crystal & symmetry & system & functional & remark & result & experimental value \\
\hline
Rb₃SbF₆ & R3 & - & r²SCAN & doubtful & harmonic mean of the directional hole effective masses 8.951 m₀ & - \\
GaAl₂PAs₂ & I4̄m2 & (001) plane strained biaxially by +2.4% & MN15-L & - & calculated E_gap 1.57 eV & - \\
NbGe₂ & Fddd & - & PBEsol+DMFT & - & largest paramagnetic-state d-shell local moment at long times 0.055 Bohr magnetons; maximum equal-time d-shell moment 1.728 Bohr magnetons; quasiparticle mass enhancement 1/Z 1.078 & - \\
LaRu₂SiAs & I4mm & - & HISS & - & bulk modulus B 141 GPa & - \\
YHTe2 & P21/m & - & HSE06+D3 & - & D_calc 4.735 g/cm3; mean nearest-neighbour distance 2.347 Å; unit cell dimension a 6.064 Å; length of lattice vector b 4.389 Å; cell parameter along the c axis 9.097 Å; angle between the a and c axes of the conventional cell 91.40 ° & - \\
ordered Ba₂.₅Sr₀.₅BPO₃ & P6̄m2 & - & r²SCAN+D3(BJ) & - & V/N 21.3 Å³/atom & - \\
Ag & Fm3̄m & (110) plane strained biaxially by +0.75% & EAM (force field) & - & strain energy Es 1.048 meV atom⁻¹; average in-plane normal stress (+ tensile, − compressive) 1.299 GPa & - \\
RhCuAs & F4̄3m & - & PET-OMat-S (machine-learned potential) & - & bulk modulus B 133 GPa & - \\
TaNb6Ag & Pm-3 & - & GGA-PBEsol & - & bulk modulus B 185 GPa & - \\
CsTaO3 & Pm-3m & - & r²SCAN+D3(BJ)-ATM & - & V/N 13.8 Å³/atom & - \\
YLuV₂O₈ & I4̄ & - & AM05 & - & harmonic mean of the directional hole effective masses 2.094 m₀ & - \\
HfSiO₄ & P2₁/m & - & HSE & - & calculated smallest direct gap 6.988 eV & - \\
K₂AgRhH₆ & P3̄m1 & - & GGA-PBEsol & - & bulk modulus B 24 GPa & - \\
CaMg3Te4 & P-43m & - & GGA-PBEsol & - & polycrystalline shear modulus in the Voigt-Reuss-Hill approximation 7.19 GPa; Hill-averaged Young's modulus 20.13 GPa; highest phonon frequency at q = 0 for the cell used in the calculation 261.7 1/cm; formation energy referenced to the F4̄3m phases of MgTe and CaTe 21.61 meV atom⁻¹; Poisson's ratio (Hill) 0.400; longitudinal acoustic velocity (polycrystalline average) 3.451 km s⁻¹ & - \\
PdIn & Pnma & - & HSE & - & calculated E_gap 0.00 eV & PdIn (B2, Pm-3m): band gap 0 eV (a metal, no gap) \\
ordered CdSe₀.₅Te₀.₅ & Pmmn & - & HSE & - & formation energy from the elements -0.47 eV atom⁻¹ & - \\
In2TeS5 & P1 & - & revTPSS & doubtful & harmonic mean of the directional hole effective masses 3.246 m₀ & - \\
Li₂MgBr₄ & Cmmm & under +2.25% shear between [100] and [001] & GGA-PBEsol & - & lowest optical-branch frequency at the BZ center (negative for an imaginary mode) 68.94 1/cm & - \\
F & I4/m & under 2 GPa pressure & PET-OMat-S+D3(BJ) (machine-learned potential) & - & V/N 13.8 Å³/atom & - \\
LuSbO2 & C2/m & - & optPBE-vdW & - & V/N 17.3 Å³/atom & - \\
zinc-blende SiGe & F-43m & at 1.5 GPa & PBE0-1/3 & - & calculated smallest direct gap 4.038 eV & - \\
NiAs-type BaO & P6₃/mmc & +2.4% [11̄00] uniaxial strain & PBEsol+D3(BJ)+SOC & without LO-TO splitting & highest-frequency Γ mode without LO–TO splitting 438 1/cm & unstrained BaO (Fm-3m): highest zone-centre phonon 146 cm⁻¹ (infrared TO mode) \\
Sc5GaN6 & P2/m & - & PET-OMAD-S (machine-learned potential) & - & polycrystalline shear modulus in the Voigt-Reuss-Hill approximation 139.6 GPa; Hill-averaged Young's modulus 337.8 GPa; Poisson's ratio (Hill) 0.210; longitudinal acoustic velocity (polycrystalline average) 8.880 km s⁻¹; polycrystalline shear wave velocity 5.383 km s⁻¹; Debye temperature from elastic constants 799.5 K & - \\
Sc5AgS8 & F-43m & - & r²SCAN & - & formation energy from the elements -1.98 eV atom⁻¹ & - \\
TaCo₃ & I4/mmm & - & GGA-PBEsol & - & V/N 11.8 Å³/atom & TaCo3 (Pm-3m): volume 12.36 Å³/atom (diffraction) \\
BaAgIn₂Ge & Imm2 & constrained to the BaMgIn₂Ge lattice & HSE12s & - & density of states within about 0.2 eV of the Fermi energy 0.266 states/eV per atom & - \\
Ag₂FeInO₄ & C2/m & - & HSE & - & magnetization M 0.00 μB/atom & - \\
BaCaZnSb₂ & Cmc2₁ & - & HSE & - & calculated E_gap 0.58 eV & - \\
La₄S₂TeSeH₄ & C2/m & (001) plane strained biaxially by +2.4% & r²SCAN+D3(BJ)-ATM & - & V/N 20.2 Å³/atom & - \\
Ba₂ZrPtO₆ & Fm3̄m & - & PET-OMat-S (machine-learned potential) & - & lowest optical-branch frequency at the BZ center (negative for an imaginary mode) 109.0 1/cm; lattice thermal conductivity at 300 K, averaged over x, y and z 6.393 W/(m K); Tr(κL)/3 at 300 K with zero isotopic mass variance 6.427 W/(m K) & - \\
ordered Mg₀.₅Cd₀.₂₅Zn₀.₂₅O & Pmmm & - & r²SCAN+rVV10 & - & polycrystalline shear wave velocity 3.899 km s⁻¹; Debye temperature from elastic constants 592.0 K & - \\
scheelite-type ScVO4 & I41/a & - & GGA-PBEsol & - & C33 235.3 GPa; C44 44.49 GPa; Poisson's ratio (Hill) 0.395; longitudinal acoustic velocity (polycrystalline average) 7.223 km s⁻¹; polycrystalline shear wave velocity 3.007 km s⁻¹; Debye temperature from elastic constants 465.2 K & - \\